Calculated properties

Q: What does HSE give for CdAl2Se4 (Fd-3m)?
A: The theoretical bandgap energy is 2.4 eV.
When CdAl2Se4 (I-4) is measured, the band gap is 3.08 eV (13 K, optical energy gap).

Task: estimate the r²SCAN result for titanium indium oxide (Ti3InO) (Pm-3m, no. 221).
Answer: enthalpy of formation -1.3 eV atom⁻¹

Q: What does r2SCAN+rVV10 give for the (110) surface of Ta3Cu2 (I4/mmm)?
A: The surface energy is 2.7 J/m².

Task: estimate the r²SCAN result for magnesium palladium antimonide (MgPd2Sb) (Fm-3m, no. 225).
Answer: theoretical bandgap energy 0.0 eV

Q: What does r²SCAN give for strontium europium oxide (SrEu4O5) (I4/m, no. 87)?
A: The density is 7.89 g/cm^3, the formation energy with respect to competing phases is 13 meV per atom, the cohesive energy (E_coh) is 5.48 eV atom⁻¹ and the electronic DOS g(EF) is 0.41 per eV per atom.

Q: What does r2SCAN+rVV10 give for the (100) surface of PbSi15F64 (P-43m, no. 215)?
A: The surface energy is 0.1 J/m².

Q: What does r²SCAN give for the (100) surface of strontium iridium oxide (Sr4Ir6O19) (I23, no. 197)?
A: The surface energy is 1.0 J/m².

Q: What does r2SCAN+rVV10 give for the (102) surface of Li2InAlTe4 (I-4)?
A: The surface energy is 0.5 J/m².